DFT results

formula	symmetry	case	measured	theory	remark	V/N [Å³ per atom]
AuRb5Se3	P-62m	-	-	PBE	-	42.8
WMoSe4	P-6m2	-	-	GFN1-xTB (tight binding)	doubtful: it relaxed to a cell whose proportions differ from the given one's by over 8%	19.3
Sn2ZrTiO6	P4/mmm	-	-	PBEsol	-	13.0
CdS (cadmium(II) sulfide)	P63mc	biaxial ε_∥ = +0.5%, (10-10) plane	unstrained CdS (F-43m): volume 24.81 Å³/atom (diffraction)	Stillinger-Weber (force field)	-	25.0
ZnCd2NiMg2	F222	+1% axial strain in the [100] direction	-	vdW-DF2	-	19.4
ordered Si0.5Sn0.5	R-3m	-	-	PBE	-	27.8
HfW2MoSi4	Pmmm	at 10 GPa	-	PBEsol	-	14.2
ordered W0.5Mo0.5O3	P4cc	-	-	PBEsol	-	13.4
NiAs-type molybdenum mononitride	P63/mmc	biaxial ε_∥ = +0.5%, (0001) plane	unstrained MoN (P63mc): volume 10.01 Å³/atom (diffraction)	PET-OMat-S (machine-learned potential)	-	10.1
BaSe (barium monoselenide)	P63/mmc	pressure: 0.5 GPa, input structure: P63/mmc	BaSe (Fm-3m) at ambient pressure: volume 35.94 Å³/atom (diffraction)	PET-OMat-S (machine-learned potential)	-	36.4
A15 trichromium silicide	-	-	volume 11.81 Å³/atom (diffraction)	LDA	-	10.9
GaBSb2	P-6m2	-	-	r2SCAN+rVV10	-	27.9
zinc blende gallium(III) nitride	-	external pressure of 6 GPa	GaN (P63mc) at ambient pressure: volume 11.52 Å³/atom (diffraction)	Tersoff (force field)	-	11.1
RuHfSr2O6	P4/mbm	biaxial ε_∥ = -2%, (001) plane	-	PET-MAD-S 1.6 (machine-learned potential)	-	12.4
Ga4P3Bi	Amm2	-	-	PBE	-	23.7
AlBiO3	P4mm	-	-	rev-vdW-DF2	-	11.9
Zr2NbO6	I4/mmm	biaxial ε_∥ = +3.6%, (110) plane	-	PBE	-	11.6
Sn4Ge2SeTe5	P3m1	biaxial ε_∥ = -3%, (0001) plane	-	PBE	-	29.7
Ag2CO3	P21/m	-1.6% uniaxial strain along [010]	unstrained Ag2CO3 (P21/m): volume 12.57 Å³/atom (diffraction)	WC	-	12.0
body-centered tetragonal indium metal	-	-	volume 25.49 Å³/atom (diffraction)	r2SCAN	-	26.3
hexagonal La2O3	P-3m1	-	La2O3 (Ia-3): volume 18.62 Å³/atom (diffraction)	PBE+D3(BJ)-ATM	-	16.3
SnNiRuSi	Pmn21	-	-	PBE	-	16.0
CdPdY	F-43m	-	-	PBE	-	24.8
Ti2ZrSr3O9	P-3m1	+3% axial strain in the [0001] direction	-	SevenNet-0 (machine-learned potential)	-	13.2
InLiO	P4/mmm	-	-	PBE	-	13.9
CdZnSe2	R3m	-	-	MACE-MPA-0 (machine-learned potential)	-	26.8
Y2CdS4	Fd-3m	at 1.5 GPa	-	LDA	-	23.6
Al8Co3Ir5	Pmmm	-	-	PBEsol	-	12.6
ordered YIn0.5Ga0.5S3	P-6m2	-	-	LDA	-	22.6
Al2B3As5	R3m	-	-	PBEsol	-	17.2
ordered In0.5Al0.5N	P3m1	-	-	LAK	-	13.3
SnAlAu2	P-6m2	-0.75% axial strain in the [0001] direction	-	PW91	-	21.3